Computed values

Formula; Space group; experiment; Functional; Remark; Volume [Å³/atom]
Zn7Hg2S3Te6; Cm; -; PBE; -; 27.6
BiInSe2Te; R3m; -; PET-OMAD-S+D3(BJ) (machine-learned potential); -; 26.4
AuAg6; R-3; -; PET-OMat-S (machine-learned potential); -; 17.9
Si; -; volume = 20.02 Å³/atom (298 K, diffraction); PBEsol; -; 20.4
WMoS4; Pmmn; -; PET-OMat-S+D3(BJ) (machine-learned potential); -; 17.6
TiW3; C2/m; -; PBEsol; -; 15.6
TaTi; Pm-3m; -; PBE; -; 17.5
RbO3Cl; R3m; volume = 17.51 Å³/atom (diffraction); MACE-MPA-0 (machine-learned potential); -; 19.9
LiFeF4; Cmmm; -; PET-OMat-S (machine-learned potential); not the ground state; 11.4
KNa2CoF6; Fm-3m; -; SevenNet-0 (machine-learned potential); -; 16.1
zinc blende SnC; F-43m; -; PET-OMAD-S (machine-learned potential); -; 15.9
NaLiAl2O4; C2/m; -; SevenNet-0 (machine-learned potential); -; 9.2